Compound & Symmetry & Case & expt. & Method & Remark & Volume per atom [Å³ per atom] \\
\hline
CrIr7 & Fm-3m & +3% biaxial strain in the (111) plane & - & HSE06 & - & 14.5 \\
WNiAs2 & P63/mmc, #194 & - & - & r2SCAN+rVV10 & - & 15.1 \\
PdRh4Sc5 & P4/mmm, #123 & - & - & GGA-PBEsol & - & 16.4 \\
cubic perovskite NiTlF3 & - & - & - & GGA-PBEsol & - & 13.3 \\
Rh4SmLaSi4 & Cmmm, #65 & +1% biaxial strain in the (010) plane & - & CHGNet 0.3.0 (machine-learned potential) & - & 17.4 \\
Sc4CoCu3 & P4/mmm & -3.6% biaxial strain in the (001) plane & - & MACE-MPA-0 (machine-learned potential) & - & 16.2 \\
Mn5FeAu2N2 & I4/mmm & - & - & PET-OMat-S (machine-learned potential) & - & 12.4 \\
W2Ir3Ru3 & P-3m1 & - & - & HSE06 & - & 14.0 \\
Ge5SnS5Se & P3m1, #156 & - & - & r²SCAN & doubtful: it relaxed to a cell whose proportions differ from the given one's by over 8% & 22.7 \\
In4Ag3CdLa4Mg4 & P-43m, #215 & - & - & r²SCAN & - & 25.2 \\
Mg3BN3 & P4/mmm & +1% biaxial strain in the (001) plane & unstrained Mg3BN3 (P63/mmc): volume 12.46 Å³/atom (diffraction) & GGA-PBEsol & - & 10.8 \\
V3Se2Te4 & P3m1 & - & - & rev-vdW-DF2 & - & 24.0 \\
C8H10N2O6 & P1 & at 4.5 GPa & C8H10N2O6 (P1) at ambient pressure: volume 9.63 Å³/atom (293 K, diffraction) & rVV10 & - & 7.6 \\
NiAs-type TiTe & P63/mmc & at 4.5 GPa & TiTe (P63/mmc) at ambient pressure: volume 20.34 Å³/atom (diffraction) & GGA-PBEsol & - & 19.5 \\
Mo4AgGeC2 & P-6m2 & - & - & r²SCAN & - & 13.7 \\
C12H12O4 & C2/m, #12 & - & volume 9.20 Å³/atom (293 K, diffraction) & LDA & - & 7.9 \\